[PET-OMAD-S (machine-learned potential)] rhombohedral Mo2Nb2C3 in #160, superlattice with a 4 + 4 repeat: formation energy = -0.32 eV/atom
[DFT-PBEsol] tetragonal Al2Co2Ir2FeHf in #115: formation energy = -0.56 eV/atom
[DFT-r2SCAN] rutile (titania): calculated band gap = 2.21 eV; vs observed: band gap 3.0 eV (rutile, bulk)
[TM] orthorhombic Au3Ag3In2Sb2 in #25, superlattice with a 1 + 1 repeat (remark: doubtful: it includes the strain energy of another functional's geometry): formation energy = -0.01 eV/atom
[RS-DDH] tetragonal zirconium titanate (ZrTiO4) in #119, superlattice with a 1 + 1 repeat: calculated band gap = 3.96 eV; vs observed: ZrTiO4 (alloy, Pbcn): band gap 3.65 eV (diffuse reflectance at room temperature)
[PET-OMat-S (machine-learned potential)] orthorhombic WVBC in #25, superlattice with a 2 + 2 repeat: formation energy = -0.20 eV/atom
[MACE-MPA-0 (machine-learned potential)] hexagonal lutetium(III) oxide: formation energy = -3.77 eV/atom; vs observed: Lu2O3 (Ia-3): formation enthalpy -1896 kJ/mol, or -3.9301 eV/atom (298 K)
[MS1] orthorhombic Ga2Al2N2PAs in #38, superlattice with a 1 + 1 repeat: density of states within about 0.4 eV of the Fermi level = 0.072 states/eV per atom
[DFT-HSE06] monoclinic CuPdTe2Se2 in #10, superlattice with a 3 + 3 repeat: calculated band gap = 0.00 eV
[DFT-HSE06] Co4Ni4N in Pmm2, 2 + 2 superlattice: density of states within about 0.4 eV of the Fermi level = 0.238 states/eV per atom, spin polarisation near the Fermi level = -4.86 %, largest spin moment on one atom = 2.005 μB
[BEEF-vdW] tetragonal NiLi4 in #139: calculated band gap = 0.00 eV
[PBEsol+SOC] orthorhombic Ir5WTi3Ta3 in #35, superlattice with a 1 + 1 repeat (remark: doubtful: it includes the strain energy of another functional's geometry): formation energy = -0.58 eV/atom
[OFR2] trigonal HgAg3Mg2 in #164 (remark: doubtful: it includes the strain energy of another functional's geometry): formation energy = -0.13 eV/atom
[DFT-HSE06] monoclinic GaInZn2P2O2 in #6, superlattice with a 1 + 1 repeat (remark: doubtful): calculated band gap = 0.26 eV
[DFT (LDA)] InHS in P-1 (remark: doubtful: it includes the strain energy of another functional's geometry): formation energy = -0.40 eV/atom
[PET-OMAD-S (machine-learned potential)] Ir2SiGeP2 in Pm, 2 + 2 superlattice: shear modulus (Hill average) = 112.8 GPa, Young's modulus (Hill average) = 281.0 GPa, Poisson's ratio (Hill average) = 0.245, longitudinal speed of sound in a polycrystal = 5.804 km/s, transverse speed of sound in a polycrystal = 3.373 km/s, elastic Debye temperature = 449.1 K